DFT results

Calculations on PbSnO2Te (I4mm) (on the lattice of PbSnO2Se) with r2SCAN meta-GGA yield a density of states N(E) averaged over approximately E_F ± 0.2 eV of 0.323 states/eV per atom.
Calculations on Ag3Cu3Sn2 (Pmm2) (-2% biaxial strain in the (001) plane) with DFT (PBEsol) (remark: doubtful: the k-mesh, or the interpolation on it, may be too coarse) yield a density of states N(E) averaged over approximately E_F ± 0.2 eV of 0.271 states/eV per atom.
With DFT (PBEsol), we obtain for scandium aluminate (R32) (-1.5% biaxial strain in the (11-20) plane) an elastic strain energy of 5.545 meV atom⁻¹ and a mean biaxial stress (tension positive) of -5.804 GPa.
Calculations on Co3Sn2S2 (R-3m) (-1% biaxial strain in the (0001) plane) with HSE06 hybrid DFT yield a highest spin moment of any atom of 0.499 μ_B. When unstrained Co3Sn2S2 (rhombohedral shandite, R-3m) is measured, the ordered moment is 0.33 μB (single crystal, for Co, 10 K, SQUID hysteresis loop).